Calculated properties

Cu$_2$AgZn [P4/mmm] / DFT-HSE06 (remark: doubtful: it relaxed to a cell whose proportions differ from the given one's by over 8%) / density of states within about 0.2 eV of the Fermi level: 0.232 states/eV per atom / mean Fermi velocity: 13.16 10⁵ m/s
ZrO$_2$ [P4$_2$/nmc], -2% uniaxial strain parallel to [001] / DFT-r2SCAN (remark: without LO-TO splitting) / top optical phonon: 671 cm-1; vs experimental value: unstrained ZrO2 (tetragonal, P42/nmc): highest zone-centre phonon 648 cm⁻¹ (powder, Raman spectroscopy)
LiO [P4$_2$/mnm], -1.6% uniaxial strain parallel to [100] / BLYP / lowest optical phonon at the zone centre (negative if imaginary): 137.7 cm⁻¹
KGaSe2 [C2/c], +2.4% biaxial strain in the (001) plane, other dimensions held / DFT-r2SCAN / mean distance to the nearest neighbour: 2.655 Å / shortest distance from K to its first shell of neighbours: 3.335 Å / longest distance from K to its first shell of neighbours: 3.624 Å
FeC$_2$N$_2$S$_2$ [P-1] / PET-OMat-S (machine-learned potential) (remark: doubtful: it includes the strain energy of another functional's geometry) / energy of formation: 0.15 eV/atom
CaTi$_2$Ga$_4$ [I4/mmm] / AM05 / energy of formation: -0.48 eV/atom
Zr$_8$AgAuGa$_2$ [P422] / r2SCAN+SOC / calculated band gap: 0.00 eV
ordered Ga$_{0.5}$Al$_{0.5}$N [Cm], +2.25% uniaxial strain parallel to [100] / DFT-PBEsol / static permittivity: 9.7
ordered PbS$_{0.5}$Se$_{0.5}$ [I4$_1$/amd], pressure: 3 GPa / DFT (LDA) (remark: doubtful: the gap is so narrow that the bands may be crossed or inverted) / calculated band gap: 0.02 eV; vs experimental value: PbS0.5Se0.5 (alloy, Fm-3m) at ambient pressure: band gap 0.33 eV (300 K)
NbCoMo4 [Cmmm] / SevenNet-l3i5 (machine-learned potential) / energy of formation: 0.00 eV/atom
Ba$_2$PbSnSe$_3$S [Pm] / optPBE-vdW / mean electron mass: 0.27 m_e
MgScGa [P6$_3$/mmc] / PET-OMat-S (machine-learned potential) / shear modulus (Hill average): 39.79 GPa / Young's modulus (Hill average): 99.38 GPa / elastic constant C11: 125.2 GPa / elastic constant C12: 52.32 GPa / elastic constant C13: 22.02 GPa / elastic constant C33: 150.1 GPa
CGe6Si [P3m1] / DFT-r2SCAN / energy of formation: 0.31 eV/atom
Ru$_2$RhPt [P2/m] / DFT-PBEsol / phonon-limited resistivity at 300 K: 9.5 μΩ cm
V₂Nb₂MoWP₆ [R3] / optB86b-vdW / density of states within about 0.4 eV of the Fermi level: 0.468 states/eV per atom
InGaZnO$_4$ [R3m], (11-20) plane strained biaxially by -2% / MACE-MPA-0 (machine-learned potential) / volume: 12.0 Å³/atom
ZrSiC$_2$ [P3m1] / DFT (LDA) (remark: without LO-TO splitting) / top optical phonon: 774 cm-1
AgCuGa [Cc] / DFT-PBEsol / volume: 14.4 Å³/atom
CsHgInF$_6$ [P312] / HSE12 / calculated band gap: 5.59 eV
Nb$_3$Pd [Pm-3n] / DFT-PBEsol / density of states within about 0.2 eV of the Fermi level: 1.173 states/eV per atom / shear modulus (Hill average): 75.98 GPa / Young's modulus (Hill average): 202.5 GPa / elastic constant C11: 366.5 GPa / elastic constant C12: 119.6 GPa / elastic constant C44: 54.31 GPa
Rh$_3$CuAl$_4$ [P4/mmm] / SevenNet-0 (machine-learned potential) / bulk modulus: 168 GPa
Hf2V2C3N [Pmmm] / DFT-HSE06 / volume: 10.7 Å³/atom
CoSnCl5F [P1], at 1 GPa / DFT-HSE06 / volume: 21.4 Å³/atom
B$_8$P$_5$Sb$_3$ [Pm] / DFT-r2SCAN / energy of formation: -0.05 eV/atom
Heusler MnCo$_2$Si, (110) plane strained biaxially by +3% / WC / net moment: 1.25 μB/atom; vs experimental value: MnCo2Si (Fm-3m): net moment 1.24 μB/atom (at 5 K, by SQUID magnetometry, on a polycrystal)
CdSe [Cmc21] / HISS / volume: 28.5 Å³/atom; vs experimental value: CdSe (P63mc): volume 28.05 Å³/atom (diffraction)
BSe [R-3m] / SG4 (remark: doubtful: it includes the strain energy of another functional's geometry) / energy of formation: -0.16 eV/atom
TiSiO4 [I41/a], on the lattice of ZrSiO4 / DFT-HSE06 / calculated band gap: 3.82 eV
ordered Mg$_{0.4}$Zn$_{0.6}$S [R3m], under +3.38% shear between [1-100] and [11-20] / DFT-HSE06 / calculated smallest direct gap: 3.428 eV / energy relative to the unstrained cell: 2.092 meV/atom / shear stress: 0.943 GPa
Hf$_3$ZrN [Pm-3m] / MACE-MPA-0 (machine-learned potential) / volume: 18.2 Å³/atom
AgYZn$_4$ [P6/mmm] / HISS / lowest optical phonon at the zone centre (negative if imaginary): 72.50 cm⁻¹
CsNa2Sb [R3m] / revTPSS / hole mass (harmonic mean over directions): 0.511 m_e